Compound, Symmetry, System, Functional, Remark, Result, measured
orthorhombic IrCu3 intermetallic, Cmmm, -, MACE-MPA-0 (machine-learned potential), without LO-TO splitting, highest zone-center phonon 232 cm⁻¹, -
orthorhombic hafnium tin oxide HfSn3O8, Pmmm, -, RPBE, -, calculated band gap 1.06 eV, -
monoclinic AgGaSeTe, Cc, +2.4% biaxial strain parallel to (001), PW91, doubtful: the gap is so narrow that the bands may be inverted, hole mass (harmonic mean over directions) 0.081 m_e, -
orthorhombic lead hafnium tin oxide Pb2HfSnO6, Pmm2, -, PBEsol, -, calculated band gap 2.35 eV, -
α-PbO2-type SnO2, -, -, PBE, -, formation energy -1.62 eV per atom, "SnO2 (rutile, P42/mnm): formation enthalpy = -138.8 kcal/mol"
orthorhombic ruthenium nickel silicide RuNiSi2, Pmn21, -, PET-OMat-S (machine-learned potential), -, formation energy -0.55 eV per atom, -
β-Ti3Au, Pm-3n, +0.8% biaxial strain parallel to (001), LDA, -, density of states within about 0.2 eV of the Fermi level 1.025 states/eV per atom, -
monoclinic cobalt platinum palladium silicide CoPtPd2Si4, Pm, -, LAK, -, density of states within about 0.2 eV of the Fermi level 0.245 states/eV per atom, -
L10 FePt, P4/mmm, -, LDA, -, magnetic moment 1.53 μB per atom, net moment = 1.7 μB/atom
LiGaSSe, -, isolated sheet, PBE, doubtful: the cell's symmetry or starting geometry may have kept it from a lower structure, mean distance to the nearest neighbour 2.469 Å; height between the outermost atoms 5.683 Å; lattice constant a 3.487 Å; mean distance from the Li site to its 4 nearest neighbours 2.654 Å, -
orthorhombic indium nickel fluoride InNi3F7, Imma, -, PBE+U, -, largest spin moment on one atom 1.850 μB, -
Bi2SeTe2, -, sheet, HSE06, -, calculated band gap 1.37 eV, -
rhombohedral lithium bismuth oxide LiBiO3, R-3, -, revPBE, -, formation energy -1.00 eV per atom, -
wurtzite AlAs, P63mc, -, HSE06, -, calculated smallest direct gap 2.545 eV, "AlAs (cubic, F-43m): smallest direct gap = 2.95 eV"
tetragonal BiOCl, -, "+4.5% [110] uniaxial strain, lateral dimensions fixed", HSE06@PBE, -, calculated band gap 3.47 eV, unstrained BiOCl (P4/nmm): band gap = 3.22 eV
monoclinic WMoS2Se2, Pm, -0.5% biaxial strain parallel to (001), PBEsol, -, calculated smallest direct gap 1.165 eV, "WMoS2Se2 (alloy, P63/mmc): optical gap = 1.74 eV (nanostructure, UV-Vis absorbance)"